| Crystal | Symmetry | System | Functional | Result | lab value |
|---|---|---|---|---|---|
| LuRu6P4 | P-6m2, No. 187 | - | r2SCAN, from the Fermi surface | direction-averaged plasma frequency 3.11 eV | - |
| LiSc3Ru2 | P4/mmm, No. 123 | - | isotropic Eliashberg theory in r2SCAN | superconducting critical temperature Tc from the isotropic Eliashberg equations 0.0 K | - |
| YMgIn | P-62m, No. 189 | (20-21)-oriented surface | DFT (r2SCAN) | surface energy σ 1.1 J m-2 | - |
| anti-Th3P4-type La4Bi3 | - | - | hybrid DFT (HSE06) | αV/3 (300 K, full QHA, HSE06) 11.2 10⁻⁶/K; HSE06 share of the thermal expansion from γ > 0 modes offset by γ < 0 modes at 300 K 0.00 % | - |
| NaAsTe2 | C2, No. 5 | (100)-oriented surface | r2SCAN+rVV10 | ionisation energy 5.4 eV | - |
| Na4Cu3GaO8 | C2/m, No. 12 | - | r2SCAN+U | rigidity modulus 54 GPa; elastic modulus 134 GPa | - |
| Ba8Bi4O3 | C2, No. 5 | - | r2SCAN+rVV10 | density ρ 6.22 g/cm³; energy relative to competing phases 86 meV per atom; energy of cohesion 4.23 eV/atom; Fermi-level density of states 0.09 per eV per atom | - |
| LaAg10Zn2 | C2/m, No. 12 | - | DFT (r2SCAN) | mean atomic volume 18 Å³/atom | - |
| Cs2Zn3S4 | Ibam, No. 72 | - | DFT (r2SCAN) | mean atomic volume 26 Å³/atom | - |
| Mn3Au5 | C2/m, No. 12 | - | DFT (r2SCAN) | mean atomic volume 17 Å³/atom | - |
| crichtonite-type BaMn3Ti18O38 | - | - | r2SCAN+U with the gap of HSE06, with independent particles | film extinction coefficient at 365 nm 0.17; film RI at 365 nm 2.62 | - |
| Sn4TeS3 | Pm | - | r2SCAN+rVV10 | phononic thermal conductivity κph parallel to the crystallographic a axis at 300 K from the BTE at the r2SCAN level 0.96 W m-1 K-1; r2SCAN lattice thermal conductivity κL in the b direction at 300 K from the phonon Boltzmann equation 2.29 W m-1 K-1; r2SCAN BTE lattice thermal conductivity along c at 300 K 0.57 W m-1 K-1; mean free path above which phonons carry half of the heat at 300 K (Boltzmann transport, r²SCAN) 9.3 nm; isotopically pure average lattice thermal conductivity at 300 K (r2SCAN, BTE) 1.29 W m-1 K-1; four-phonon contribution to the total scattering rate of heat-carrying phonons at 300 K (BTE, r2SCAN) 12.0 % | - |
| delafossite CuCrO2 | - | - | r2SCAN+U | ΔEf -1.8 eV/atom | formation enthalpy = -670.8 kJ/mol (delafossite 3R, powder, 298 K, third-law analysis of literature emf data with measured heat capacity) |
| trirutile MgTa2O6 | - | - | HSEsol | theoretical band gap Eg 4.5 eV | band gap = 4.28 eV (absorption edge in optical transmission) |
| Sc3HfN4 | Cmmm, No. 65 | - | DFT-PBEsol | phonon-limited electrical resistivity at 300 K in the lowest-resistivity direction 9.58 micro-ohm cm; ratio of the largest to the smallest principal resistivity 1.03; ρph(77 K) from Ziman's resistivity formula 0.39 micro-ohm cm; phonon-limited (1/ρ)(dρ/dT) at T = 300 K 0.528 % per K; Drude transport lifetime τtr at T = 300 K 18.6 fs; plasma frequency (PBEsol) 5.21 eV | - |
| ScTi2N3 | P-3m1, No. 164 | - | phonons alone in r2SCAN, at 300 K | electron MFP at 300 K from r²SCAN 4.8 nm | - |